We ran GGA-PBE on FeCoB2 (Pmn21) and found that its E_form is -0.36 eV/atom.
We ran revPBE on the (11-20) surface of Si2GeSn (R3m) (8.2 Å film, hydrogen-capped) and found that its conduction band minimum below the vacuum level is 3.38 eV.
We ran AM05 on a neutral Cu_i center in Nb2Li16N8O (R-3) (27-atom cell, chemical potentials of the pure elements) (remark: doubtful: it includes the strain energy of another functional's geometry) and found that its formation energy E_f is 3.75 eV.
When a sheet of HfZr2Se6 (P-31m) (2 layers) is calculated with PBE0@PBE, the theoretical band gap is 1.76 eV.
When FeNiRbAs2 (I-4m2) is calculated with SevenNet-0 (machine-learned potential), the E_form is -0.40 eV/atom.
When HgCdZn4S6 (Pm) is calculated with MACE-MPA-0+D3(BJ) (machine-learned potential), the E_form is -0.71 eV/atom.
We ran PBE+D3(BJ) on a Ta_Nb center in MoNbS4 (P-6m2) (1 in every 4 substituted) and found that its unit-cell edge length a is 3.227 angstrom, its c-axis length is 11.98 angstrom, its mean dopant–neighbour distance over the 6 closest atoms is 2.446 angstrom and its change in average atomic volume is 0.164 %.
When the (110) surface plane of NbTiCN (P4/mmm) (slab thickness = 8.7 Å) is calculated with r²SCAN, the mean density of states in a window of roughly ±0.2 eV centred on EF is 0.380 states/eV per atom.
We ran r²SCAN on a neutral V_Al center (next to 2 Cu and 5 Pt) in Al4CuPt3 (R3) (32-atom cell, chemical potentials of the pure elements) and found that its formation energy E_f is 1.60 eV.
When BiIn2Ag3O6 (C2/m) is calculated with GGA-PBEsol, the min. internuclear distance is 2.057 angstrom.
When the (10-10) surface plane of AlInO3 (P6_3/mmc) (slab thickness = 11.3 Å) is calculated with HSE06@PBE, the conduction band minimum below the vacuum level is 3.88 eV.
Experimentally, WS2 (R3m) has an ionisation energy of 5.74 eV (film, 1 layer). We ran rev-vdW-DF2 on a free-standing 2D crystal of rhombohedral tungsten disulfide (3 layers thick) (remark: doubtful) and found that its IP is 5.26 eV.
We ran SevenNet-0 (machine-learned potential) on the (110) surface of CrVO4 (I41md) (4.6 Å film) and found that its E_surf is 0.63 J/m2.
When a neutral Ge vacancy (next to 6 Pd and 3 Ti) in TiPdGe (P31m) (27-atom cell, from the pure elements) is calculated with PBE+rVV10L (remark: doubtful: it includes the strain energy of another functional's geometry), the formation energy E_f is 0.94 eV.
When Al4PAs3 (Amm2) is calculated with GFN1-xTB (tight binding), the VRH shear modulus G is 30.39 GPa, the modulus of elasticity (Hill average) is 79.45 GPa, the highest phonon frequency at q = 0 for the cell used in the calculation is 392.6 cm-1, the νH is 0.307, the theoretical Vickers hardness (Hv, empirical model) is 4.589 GPa and the longitudinal sound velocity vl (polycrystalline) is 5.580 km/s.
When Hg2Cd3SeTe4 (I-4m2) is calculated with GGA-PBE, the volume per atom is 35.2 Å^3/atom.